{"compound": "Zn2GeO4", "space_group": "Pbam", "measured": "Zn2GeO4 (R-3): band gap = 4.4 eV (powder, diffuse reflectance)", "method": "HSE06 hybrid DFT", "computed direct band gap [eV]": 3.49}
{"compound": "tetragonal sodium permanganate", "space_group": "I4₁/a", "method": "r2SCAN meta-GGA", "static dielectric constant": 8}
{"compound": "monoclinic LuCBr", "space_group": "C2/m", "method": "r²SCAN+rVV10", "D_calc [g cm⁻³]": 7.38, "E_hull (compound itself excluded from the hull) [meV per atom]": 62, "energy of cohesion [eV atom⁻¹]": 5.83, "N(EF) [per eV per atom]": 0.21}
{"compound": "epsilon-Ti2N", "space_group": "P42/mnm", "measured": "density = 4.913 g/cm³ (X-ray density)", "method": "r²SCAN+rVV10", "D_calc [g cm⁻³]": 4.98, "E_hull (compound itself excluded from the hull) [meV per atom]": -52, "energy of cohesion [eV atom⁻¹]": 6.38, "N(EF) [per eV per atom]": 0.45}
{"compound": "monoclinic Ba₂ZrTiS₆", "space_group": "P2₁/c", "method": "r²SCAN+rVV10", "formation energy from the elements [eV atom⁻¹]": -2.0}
{"compound": "trigonal ScGaHfS₅", "space_group": "P3̄m1", "method": "r²SCAN+rVV10", "atomic volume [A^3/atom]": 22}
{"compound": "AlB2-type holmium diboride", "method": "r2SCAN meta-GGA", "r2SCAN resistivity of a square wire of width 8 nm at 300 K [μΩ-cm]": 26.5}
{"compound": "Y2Zn17", "space_group": "R-3m", "measured": "volume = 16.07 Å³/atom (diffraction)", "method": "PBEsol, at 300 K with vibrations", "atomic volume at 300 K with phonon contributions (PBEsol) [A^3/atom]": 15.44}
{"compound": "tetragonal Li₄PdPt₃H₄", "space_group": "P4/mmm", "method": "phonons alone in PBEsol, at 300 K", "electron mean free path λ (300 K) [nm]": 27.1}
{"compound": "cubic MoSI", "space_group": "F4̄3m", "method": "HSE06 hybrid DFT", "computed direct band gap [eV]": 1.89}
{"compound": "cubic Laves phase LuCo₂", "space_group": "Fd3̄m", "method": "r2SCAN meta-GGA", "net spin moment [μB per atom]": 0.7}
{"compound": "cubic MgCu₂Ga", "space_group": "Fm3̄m", "method": "r2SCAN meta-GGA", "atomic volume [A^3/atom]": 14}
{"compound": "KAu(IO3)4", "space_group": "C2", "method": "r2SCAN meta-GGA", "D_calc [g cm⁻³]": 5.31, "E_hull (compound itself excluded from the hull) [meV per atom]": -6, "energy of cohesion [eV atom⁻¹]": 2.87}
{"compound": "LiNiSb2", "space_group": "P-3m1", "method": "r2SCAN meta-GGA", "lowest principal value of ρe-ph at 300 K from the r2SCAN functional [μΩ-cm]": 11.36}
{"compound": "tetragonal tantalum dioxyfluoride", "space_group": "P4/mmm", "method": "r2SCAN meta-GGA", "high-frequency dielectric constant ε∞": 4.18, "frequency of the lowest-lying optic mode at the zone centre [cm^-1]": -158, "highest zone-centre vibrational frequency including the LO shift [cm^-1]": 936}
{"compound": "monoclinic niobium oxide diiodide", "space_group": "C2", "method": "r²SCAN, of the electrons alone, at long wavelengths", "n_max − n_min": 0.627, "n": 2.618}